Calculated properties

Zr3Ti3Al2Si [P-62m, #189]; HISS; average volume per atom 18.4 Å³ per atom
CsTlTaSI5 [Imm2, #44]; MACE-MPA-0 (machine-learned potential) (remark: doubtful: it relaxed to a cell whose proportions differ from the given one's by over 8%); average volume per atom 48.4 Å³ per atom
CoB [Pnma], +3% biaxial strain in the (010) plane; TM; average volume per atom 7.8 Å³ per atom [measured: unstrained CoB (Pnma): volume 7.86 Å³/atom (diffraction)]
La4Ru4Si3Ge [I4mm, #107]; r²SCAN+SOC; average volume per atom 21.8 Å³ per atom
K2Ba2BiSb [P-4m2, #115]; PBEsol; average volume per atom 45.9 Å³ per atom
HfNi4 [I4/m, #87]; r²SCAN-L; average volume per atom 12.5 Å³ per atom
CdZrF6 [Fm-3m]; PET-MAD-S 1.6 (machine-learned potential); average volume per atom 18.9 Å³ per atom
chalcopyrite ZnGeSb2 [I-42d], +3% biaxial strain in the (001) plane; LDA; average volume per atom 28.1 Å³ per atom